First-principles data

Task: estimate the PBEsol result for tetragonal ScGaAlN3 (scandium gallium aluminum nitride) in I4mm (-3% biaxial (001) strain at constant perpendicular cell length) (remark: without LO-TO splitting).
Answer: ω_max(Γ) 729 cm-1

Task: estimate the PBE result for monoclinic Y2Tl2S3O in Pm.
Answer: orientationally averaged effective hole mass (harmonic average) 0.444 m_e

Task: estimate the GW (G0W0 from PBE) result for trigonal Ga2AlP3 (gallium aluminum phosphide) in P3m1 (under uniaxial strain of -2% in the [0001] direction).
Answer: calculated VBM–CBM gap 2.04 eV

Task: estimate the PBE result for rhombohedral PbLa2TiO6 (lead lanthanum titanium oxide) in R-3 (external pressure of 1.5 GPa).
Answer: a 6.106 Å, lattice parameter c 14.07 Å, ρ_calc 6.896 g cm⁻³, mean nearest-neighbour (NN) spacing 2.116 Å, shortest La nearest-neighbour distance 2.362 Å and longest center-to-vertex distance in the La coordination polyhedron 2.587 Å

Task: estimate the PET-MAD-S 1.6 (machine-learned potential) result for orthorhombic ZnMgH3F in Amm2.
Answer: lowest zone-center optical phonon frequency (negative if imaginary) 83.83 cm-1

Task: estimate the PW91 result for rhombohedral Ag2SnWS6 (silver tin tungsten sulfide) in R3 (remark: doubtful: it includes the strain energy of another functional's geometry).
Answer: enthalpy of formation -0.19 eV/atom

Task: estimate the PBE+D3(BJ) result for Ga2TeSe in P3m1 (at 4 GPa).
Answer: average volume per atom 24.6 Å³ per atom

When Fe0.5Co0.5 (alloy) is measured, the ordered moment is 2.9 μB (for Fe, neutron diffraction).
Q: What does WC give for CoFe in R-3m?
A: The DOS within ~0.2 eV of EF is 1.022 states/eV per atom, the average Fermi velocity is 3.028 10⁵ m/s, the degree of spin polarisation around EF is -58.65 % and the maximum atom-resolved spin moment is 2.549 μ_B.

Q: What does SevenNet-l3i5 (machine-learned potential) give for tetragonal BaPbRu2O6 (barium lead ruthenium oxide) in P4/nbm?
A: The average volume per atom is 13.1 Å³ per atom.

Task: estimate the SevenNet-0+D3(BJ) (machine-learned potential) result for rhombohedral ordered MgGe0.5Si0.5O3 in R3.
Answer: elastic stiffness c44 83.17 GPa, Voigt-Reuss-Hill Poisson ratio ν_VRH 0.265, longitudinal sound velocity vl (polycrystalline) 8.480 km s⁻¹, shear sound speed (polycrystalline) 4.795 km s⁻¹ and elastic Debye temperature θD 753.1 K

Task: estimate the PBEsol result for orthorhombic ordered AgCl0.6I0.4 in Immm ((001) in-plane biaxial strain of +3%).
Answer: a 4.167 Å, b lattice parameter 5.890 Å, lattice parameter c 19.01 Å, ρ_calc 6.402 g cm⁻³, mean nearest-neighbour (NN) spacing 2.760 Å and shortest Cl nearest-neighbour distance 2.707 Å

As measured, LiAs (P21/c) has a volume of 18.01 Å³/atom (diffraction).
Task: estimate the PBE result for hexagonal LiAs (lithium arsenide) in P63/mmc.
Answer: average volume per atom 17.0 Å³ per atom

Q: What does PET-OMAD-S (machine-learned potential) give for trigonal ZnBeCd4Se2Te4 in P3m1?
A: The lowest zone-center optical phonon frequency (negative if imaginary) is 20.52 cm-1.

Q: What does PBEsol give for CsCNS in Pnma (+3.6% shear strain between [010] and [001])?
A: The orientationally averaged effective hole mass (harmonic average) is 4.118 m_e, the E(ε) − E(0) is 0.137 meV/atom and the τ is 0.043 GPa.

Task: estimate the PET-OMAD-S (machine-learned potential) result for orthorhombic ordered VSe0.5S0.5 in Pmmn ((010) in-plane biaxial strain of +0.8%).
Answer: E(ε) − E(0) 1.219 meV/atom and mean in-plane normal stress in the tension-positive convention 1.699 GPa

Task: estimate the PBE result for trigonal CoAuCu intermetallic in P3m1 (external pressure of 10 GPa).
Answer: ΔV/V -5.465 %

Q: What does PBE+D3(BJ) give for orthorhombic BeIBr in Ima2?
A: The ρ_calc is 3.932 g cm⁻³, the mean nearest-neighbour (NN) spacing is 2.266 Å, the a is 5.722 Å, the b lattice parameter is 5.879 Å, the lattice parameter c is 10.84 Å and the average I-site bond length (2 nearest neighbors) is 2.410 Å.

Task: estimate the PBE result for triclinic Li2ZnTiH8 (lithium zinc titanium hydride) in P-1 (uniaxial ε_[001] = +3%, ε⊥ = 0) (remark: doubtful).
Answer: electron effective mass m* 1.49 m_e

Measurements on Mg0.5Zn0.5O (alloy) find a band gap of 4.5 eV (film).
Q: What does HSE06@PBE give for orthorhombic ordered Mg0.5Zn0.5O in Imma?
A: The calculated VBM–CBM gap is 3.74 eV.

Task: estimate the PBE result for trigonal GeBi2Ga2Se7 in P-3m1.
Answer: DOS within ~0.4 eV of EF 0.169 states/eV per atom

Q: What does PBE give for rhombohedral SnSrPCl in R3m (remark: doubtful)?
A: The electron effective mass m* is 0.48 m_e.

Q: What does r2SCAN+SOC give for rock salt InP in Fm-3m?
A: The elastic stiffness c44 is 34.50 GPa.

Task: estimate the LDA result for CoSb6Te2 in P-62m (at 1 GPa).
Answer: density of states at the Fermi energy 0.631 states/eV per atom

In experiments on unstrained TaNaO3 (Pm-3m), the volume is 12.15 Å³/atom (diffraction).
Q: What does r2SCAN give for cubic TaNaO3 in Pm-3m ((001) in-plane biaxial strain of +2%)?
A: The average volume per atom is 12.7 Å³ per atom.

Task: estimate the revPBE result for orthorhombic PbSrAsBr in Pmm2 (same cell size and shape as SrPbAsI).
Answer: calculated minimum direct band gap 1.145 eV

Q: What does PBEsol give for monoclinic MoNbTi2O8 (molybdenum niobium titanium oxide) in C2/m?
A: The DOS within ~0.4 eV of EF is 0.436 states/eV per atom, the degree of spin polarisation around EF is 21.08 % and the maximum atom-resolved spin moment is 0.695 μ_B.

Task: estimate the rev-vdW-DF2 result for rhombohedral InPbTe (indium lead telluride) in R-3m (external pressure of 3 GPa).
Answer: a 4.380 Å, lattice parameter c 37.71 Å, ρ_calc 7.150 g cm⁻³, mean nearest-neighbour (NN) spacing 2.853 Å, shortest Te nearest-neighbour distance 2.865 Å and longest center-to-vertex distance in the Te coordination polyhedron 2.865 Å

Task: estimate the GFN1-xTB (tight binding) result for hexagonal MoNbSe2S2 in P-6m2.
Answer: elastic stiffness c33 102.5 GPa and elastic stiffness c44 3.65 GPa

Q: What does PBEsol give for cubic In4AsN3 in P-43m?
A: The average volume per atom is 18.2 Å³ per atom.

Experimentally, unstrained LaCrGe3 (P63/mmc) has a volume of 19.20 Å³/atom (295 K, diffraction).
Task: estimate the r2SCAN+rVV10 result for hexagonal LaCrGe3 (lanthanum chromium germanide) in P63/mmc ((0001) in-plane biaxial strain of -3%) (remark: doubtful).
Answer: average volume per atom 18.4 Å³ per atom

Task: estimate the PBEsol result for hexagonal NbRuCN in P-6m2.
Answer: ρ_calc 7.727 g cm⁻³, mean nearest-neighbour (NN) spacing 2.034 Å, a 3.522 Å, lattice parameter c 4.400 Å and average Ru-site bond length (5 nearest neighbors) 2.100 Å

Q: What does rigid-ion Morse (force field) give for monoclinic ordered Mg0.2Zn0.8O in Cm (remark: without LO-TO splitting)?
A: The ω_max(Γ) is 652 cm-1.